First-principles data

We ran PBE+rVV10L on Cd$_2$WMoO$_8$ [P2] (ε_[001] = +2.4%, uniaxial) and found that its strain energy per atom is 3.244 meV atom⁻¹ and its applied uniaxial stress (σ > 0 for tension) is 3.454 GPa.
We ran HSEsol on cubic PbTiO$_3$ (starting from the Pm-3m structure) and found that its theoretical band gap is 2.64 eV.
When KAuF4 (I4/mcm) is measured, the volume is 17.01 Å³/atom (diffraction). We ran PBE+D3(BJ) on KAuF$_4$ [I4/mcm] and found that its V/N is 17.9 Å³/atom.
When HfZr$_3$O$_8$ [I$\bar{4}$2m] (ε_[110] = +1.5%, uniaxial) is calculated with PET-OMat-S (machine-learned potential), the strain energy per atom is 1.701 meV atom⁻¹ and the applied uniaxial stress (σ > 0 for tension) is 3.136 GPa.
When In$_4$TeSe$_2$S [P3m1] is calculated with PBE0, the theoretical smallest direct gap is 1.549 eV.
When defect chalcopyrite CdAl$_2$Te$_4$ [I$\bar{4}$] (+3% biaxial (001) strain at constant perpendicular cell length) is calculated with RPBE+D3, the electron effective mass m* is 0.20 m₀.
We ran r2SCAN meta-GGA on NaTl-type LiCd [Fd-3m] and found that its B$_0$ is 40 GPa.
We ran GW (G0W0 from PBE) on Al4TeSeS2 [P3m1] (+1.5% biaxial strain in the (0001) plane, other dimensions held) and found that its theoretical band gap is 1.63 eV.
We ran DFT (PBE) on In2Al2P3Sb [Cmm2] and found that its formation energy per atom is -0.33 eV per atom.
When TaTi$_2$C$_2$Si [P3m1] (sheared by +1.5% between the [1$\bar{1}$00] and [11$\bar{2}$0] axes) is calculated with DFT (PBEsol), the theoretical band gap is 0.00 eV.
Experiment gives AgAsO3 (Pca21) a volume of 13.57 Å³/atom (diffraction). When AgAsO3 [R3m] is calculated with DFT (PBE) (remark: doubtful: it relaxed to a cell whose proportions differ from the given one's by over 8%), the V/N is 17.0 Å³/atom.
When SrSbSe$_2$F [P4/nmm] is calculated with revPBE+D3(BJ), the V/N is 23.6 Å³/atom.
When Hf2Ti2VN5 [I4/mmm] is calculated with DFT (PBEsol), the V/N is 10.1 Å³/atom.
We ran DFT (PBE) on Cd$_6$ZnS$_7$ [I$\bar{4}$m2] (biaxially strained by -3% in the (110) plane) and found that its hole effective mass (harmonic mean over directions) is 0.328 m₀.
We ran WC on zinc-blende GeC [F$\bar{4}$3m] (biaxially strained by -0.75% in the (110) plane) and found that its V/N is 12.0 Å³/atom.
We ran MS2 on BaCaTi$_2$O$_6$ [P4mm] (remark: doubtful) and found that its electron effective mass m* is 0.75 m₀.
We ran PBE+D3(BJ) on As$_3$Se$_2$S [P$\bar{3}$m1] (20 GPa) and found that its V/N is 16.3 Å³/atom.
When TiReS$_2$Te$_2$ [P$\bar{6}$m2] (same cell size and shape as TaReS$_2$Te$_2$) is calculated with PBE+D3(BJ), the average DOS within approximately ±0.2 eV of the Fermi level is 0.942 states/eV per atom.
When NaNiO2 [P-1] is calculated with DFT (PBEsol), the net spin moment is 0.00 μB per atom.
We ran DFT (PBE) on BaAg$_2$Se$_2$ [I4/mmm] (biaxially strained by -2% in the (001) plane) and found that its lattice parameter along the a axis is 4.159 angstrom, its c lattice constant is 14.41 angstrom, its D$_{calc}$ is 6.809 g/cm³, its ⟨d$_{NN}$⟩ is 2.917 angstrom, its smallest first-neighbour distance of selenium is 2.792 angstrom and its d$_{max}$ from Se to its first coordination shell is 2.792 angstrom.
When MgZn$_5$O$_6$ [Cm] (biaxially strained by -0.8% in the (001) plane) is calculated with DFT-LDA, the hole effective mass (harmonic mean over directions) is 0.565 m₀, the strain energy per atom is 0.801 meV atom⁻¹ and the half-trace of the in-plane stress tensor (compression negative) is -1.435 GPa.
Experiment gives SnO2 (rutile, P42/mnm) a band gap of 3.5 eV. We ran GW (G0W0 from PBE) on SnO$_2$ [P4$_2$/nmc] and found that its theoretical band gap is 1.76 eV.
We ran WC on Fe$_2$Pt$_3$PdNi$_2$ [Pmm2] (same cell size and shape as Fe$_2$Co$_3$PdNi$_2$) and found that its average DOS within approximately ±0.2 eV of the Fermi level is 0.972 states/eV per atom, its DOS spin polarization near E$_F$ is -48.51 % and its maximum atom-resolved spin moment is 2.891 μB.
When Ba2CdSnH8 [P4mm] (-2% biaxial strain in the (001) plane) is calculated with PBE+D3(BJ), the V/N is 14.2 Å³/atom.